tetragonal CuNi2VS4 (No. 111) by N12 (remark: doubtful: it includes the strain energy of another functional's geometry) -> formation energy from the elements -0.56 eV/atom
tetragonal U2PN2 (No. 139) by PBEsol -> formation energy from the elements -1.25 eV/atom
orthorhombic MnFe2Ga3 (No. 65) by PBEsol -> formation energy from the elements -0.12 eV/atom
cooperite (platinum monosulfide) by RPA@r2SCAN -> formation energy from the elements -0.50 eV/atom; vs expt.: formation enthalpy -81.6 kJ/mol (cooperite)
rhombohedral TaB3 (No. 166) by TM -> formation energy from the elements -0.54 eV/atom
RbMgCuTe2 (I-4m2) by PBEsol -> formation energy from the elements -0.70 eV/atom
orthorhombic TiNi3 (No. 59) by r2SCAN+rVV10 -> formation energy from the elements -0.41 eV/atom; vs expt.: TiNi3 (P63/mmc): formation enthalpy -168.8 kJ/mol (298 K, direct synthesis calorimetry)
tetragonal Ba2OsAs2 (No. 139) by r2SCAN (remark: doubtful: it includes the strain energy of another functional's geometry) -> formation energy from the elements -0.41 eV/atom
rhombohedral Mg2HfGeO6 (No. 146), ordered R3 structure with 54% unlike-atom pairs by AM05 (remark: doubtful: it includes the strain energy of another functional's geometry) -> formation energy from the elements -2.58 eV/atom
tetragonal Hf2Co2Ag (No. 127) by AM05 -> formation energy from the elements -0.29 eV/atom
LaPtNi3Pd (Imma) by r2SCAN -> formation energy from the elements -0.47 eV/atom
monoclinic Ag4CuNiSn2 (No. 6) by r2SCAN -> formation energy from the elements 0.08 eV/atom
rhombohedral NiHf (No. 166) by HSE06 (remark: doubtful: it includes the strain energy of another functional's geometry) -> formation energy from the elements -0.12 eV/atom; vs expt.: NiHf (Cmcm): formation enthalpy -96.7 kJ/mol, or -0.501 eV per atom (by direct synthesis calorimetry)
rhombohedral PtN2O2 (No. 166) by rev-vdW-DF2 -> formation energy from the elements -0.35 eV/atom
hexagonal CoPtSi (No. 194) by r2SCAN -> formation energy from the elements -0.32 eV/atom
tetragonal Ta12Os3Ir (No. 139) by BEEF-vdW (remark: doubtful: it includes the strain energy of another functional's geometry) -> formation energy from the elements -0.28 eV/atom
ZrSnS2Se2 (C2/m) by r2SCAN+rVV10 -> formation energy from the elements -1.03 eV/atom
Sc3Au2Zn4 (C2/m) by r2SCAN+SOC -> formation energy from the elements -0.61 eV/atom
orthorhombic Co5NiIn6 (No. 65) by r2SCAN -> formation energy from the elements 0.10 eV/atom
orthorhombic Ti2PdAuGa4 (No. 38) by WC (remark: doubtful: it includes the strain energy of another functional's geometry) -> formation energy from the elements -0.40 eV/atom
Mg2SiGeP2As2 (P1), P1 order with 58% unlike pairs by PET-OMat-S+D3(BJ) (machine-learned potential) -> formation energy from the elements -0.29 eV/atom
rhombohedral IrCo2PtAl4 (No. 166) by PBEsol -> formation energy from the elements -0.78 eV/atom
monoclinic AgCd2SbSe4 (No. 8) by PET-OMat-S (machine-learned potential) -> formation energy from the elements -0.35 eV/atom
trigonal CaRh2O6 (No. 162) by SCAN (remark: doubtful: it includes the strain energy of another functional's geometry) -> formation energy from the elements -1.42 eV/atom
orthorhombic Co2Cu3Al3 (No. 47) by PBEsol -> formation energy from the elements -0.22 eV/atom
rhombohedral VGaO2 (No. 166) by PBEsol -> formation energy from the elements -1.83 eV/atom
rhombohedral V2Se3 (No. 167) by PBEsol (remark: not the ground state; doubtful) -> formation energy from the elements -0.70 eV/atom
Mg2AgBr5 (Cmcm) by PBEsol -> formation energy from the elements -1.21 eV/atom
rhombohedral B4P3As (No. 160) by PBEsol -> formation energy from the elements -0.33 eV/atom
orthorhombic Sr4Ti4O11 (No. 38) by vdW-DF-cx (remark: doubtful: it includes the strain energy of another functional's geometry) -> formation energy from the elements -3.47 eV/atom
orthorhombic HfFeGa2 (No. 63) by SevenNet-0 (machine-learned potential) -> formation energy from the elements -0.39 eV/atom
Pb2BiNbO6 (R3) by r2SCAN+rVV10 -> formation energy from the elements -1.90 eV/atom